DFT results

compound & space group & case & functional & remark & result & experimental value \\
\hline
Mg3Ag & Immm & - & DFT-r2SCAN & - & D(E) averaged from about 0.4 eV below to about 0.4 eV above E$_F$ 0.278 states/eV per atom & - \\
W (tungsten) & Im$\bar{3}$m, No. 229 & - & vdW-DF-cx & - & D(E) averaged from about 0.4 eV below to about 0.4 eV above E$_F$ 0.482 states/eV per atom & - \\
TaMoSe4 & P-6m2 & neutral Se vacancy (next to 3 Ta), 24-atom cell & r²SCAN+rVV10 & doubtful & D(E) averaged from about 0.4 eV below to about 0.4 eV above E$_F$ 0.311 states/eV per atom & - \\
VMoO$_5$ (vanadyl molybdate) & P4/n, No. 85 & - & DFT-r2SCAN & - & D(E) averaged from about 0.4 eV below to about 0.4 eV above E$_F$ 0.027 states/eV per atom; electron spin polarization in an energy window around E$_F$ 59.96 %; largest local magnetic moment (spin contribution) 0.967 Bohr magnetons & ordered moment 0.41 μB (for V, 2 K, neutron powder diffraction) \\
Li$_2$CdPb & Fm$\bar{3}$m, No. 225 & mercury atom occupying a cadmium lattice site, sublattice concentration 1/8 & DFT-PBE & doubtful & D(E) averaged from about 0.4 eV below to about 0.4 eV above E$_F$ 0.302 states/eV per atom & - \\
HfTiNbN$_3$ & C2, No. 5 & phosphorus atom occupying a nitrogen lattice site (site 2 of 3), sublattice concentration 1/15 & revPBE & - & D(E) averaged from about 0.4 eV below to about 0.4 eV above E$_F$ 0.384 states/eV per atom & - \\
bcc lithium & - & neutral lithium self-interstitial, 54-atom supercell & DFT-PBEsol & - & D(E) averaged from about 0.4 eV below to about 0.4 eV above E$_F$ 0.476 states/eV per atom & - \\
Zr5AgSb3 & P63/mcm & - & AM05 & - & D(E) averaged from about 0.4 eV below to about 0.4 eV above E$_F$ 0.656 states/eV per atom & - \\
AuCu$_2$Sn & Amm2, No. 38 & neutral gold vacancy, 32-atom supercell & DFT-PBE & - & D(E) averaged from about 0.4 eV below to about 0.4 eV above E$_F$ 0.318 states/eV per atom & - \\
MoReS$_2$Te$_2$ & Imm2, No. 44 & - & DFT-PBE & - & D(E) averaged from about 0.4 eV below to about 0.4 eV above E$_F$ 0.396 states/eV per atom & - \\
tetragonal dimanganese arsenide & P4/nmm, No. 129 & bismuth atom occupying an arsenic lattice site, sublattice concentration 1/8 & DFT-r2SCAN & - & D(E) averaged from about 0.4 eV below to about 0.4 eV above E$_F$ 0.568 states/eV per atom; electron spin polarization in an energy window around E$_F$ -21.08 %; total magnetization of the cell 60.59 Bohr magnetons; largest local magnetic moment (spin contribution) 4.008 Bohr magnetons & - \\
CaCuO$_2$ & P4/mmm, No. 123 & neutral calcium vacancy, 32-atom supercell & DFT-PBEsol & - & D(E) averaged from about 0.4 eV below to about 0.4 eV above E$_F$ 0.320 states/eV per atom & - \\